DFT results

ordered Hf0.5Zr0.5SiO4 in No. 82 | MS2 (remark: doubtful: it includes the strain energy of another functional's geometry) | ΔEf: -3.11 eV atom⁻¹
ZrPdSi2 in Pmn21 | PET-OMat-S (machine-learned potential) | frequency of the lowest Γ-point optical mode (negative values denote imaginary frequencies): 95.71 cm⁻¹
ordered Sn0.5Si0.5C in No. 115, biaxial ε∥ = +2.4%, (001) plane | GGA-PBE | εzz (z normal to the (001) plane): -1.954 %
intermetallic Mo3Ag in No. 10, -1.5% [100] uniaxial strain | GGA-PBE | density of states N(E) averaged over approximately EF ± 0.2 eV: 0.707 states/eV per atom
HfNCl in R-3m, +1.5% biaxial strain in the (0001) plane, other dimensions held | r2SCAN+rVV10 | calculated direct band gap: 2.743 eV [lab value: unstrained HfNCl (R-3m): smallest direct gap = 4.0 eV (powder, optical spectroscopy)]
Cl3Cs2I3Pb in No. 160 | optB88-vdW | calculated E_gap: 0.00 eV
Al3As5Ga3Sb in No. 8, biaxial ε∥ = -1%, (001) plane | GGA-PBE | average volume per atom: 24.4 Å3/atom
ScGaAl2N4 in P-42m, at 15 GPa | GGA-PBEsol | volumetric change: -6.946 %
AlB4As5 in Fmm2 | PBE+D3(BJ) | calculated E_gap: 0.00 eV
AlTaO4 in Cmmm, at 9 GPa | GGA-PBEsol | average volume per atom: 10.0 Å3/atom [lab value: AlTaO4 (C2/m) at ambient pressure: volume = 11.73 Å³/atom (diffraction)]
In2SbCl in R-3m, at 2 GPa | GGA-PBEsol | average volume per atom: 26.9 Å3/atom
vanadium bismuth antimonide (V6BiSb) in No. 187 | GGA-PBE | density of states N(E) averaged over approximately EF ± 0.2 eV: 0.886 states/eV per atom